At the PBEsol level, NbWO5 (Pmmm) (remark: doubtful) shows a volume of 13.4 Å3/atom.
According to LDA, Ba2ZrS4 (I4/mmm) (-1% biaxial strain in the (001) plane) has a volume of 26.1 Å3/atom.
According to CHGNet 0.3.0 (machine-learned potential), La2FeAlO6 (P4/mmm) (at 4 GPa) has a volume of 11.4 Å3/atom.
According to MACE-MPA-0 (machine-learned potential), FeNi3Si2 (P-3m1) (at 12 GPa) has a volume of 10.3 Å3/atom.
At the PBE level, Cs4ZnCl6 (Im-3m) (at 1.5 GPa) shows a volume of 39.2 Å3/atom.
According to MACE-MPA-0 (machine-learned potential), HfWTi2O8 (Cm) (+1.5% uniaxial strain along [010]) has a volume of 13.6 Å3/atom.
According to GFN1-xTB (tight binding), ordered Sn0.25Si0.25Ge0.5 (R3m) (+2% biaxial strain in the (10-10) plane) has a volume of 25.9 Å3/atom.
At the PET-OMat-S+D3(BJ) (machine-learned potential) level, cubic GaN shows a volume of 11.5 Å3/atom. When GaN (P63mc) is measured, the volume is 11.52 Å³/atom (diffraction).
At the CHGNet 0.3.0 (machine-learned potential) level, SrScCu10 (P6/mmm) (at 4 GPa) shows a volume of 14.4 Å3/atom.
At the rigid-ion Morse (force field) level, ordered Ge0.25Si0.75O2 (C2) (-0.5% uniaxial strain along [010]) shows a volume of 14.4 Å3/atom.
At the PBE+U level, Ho2Mn3Sb3O14 (C2/m) shows a volume of 12.4 Å3/atom.
According to GFN1-xTB (tight binding), CoPtNi2Si4 (Pm) (remark: doubtful: it relaxed to a cell whose proportions differ from the given one's by over 8%) has a volume of 14.0 Å3/atom.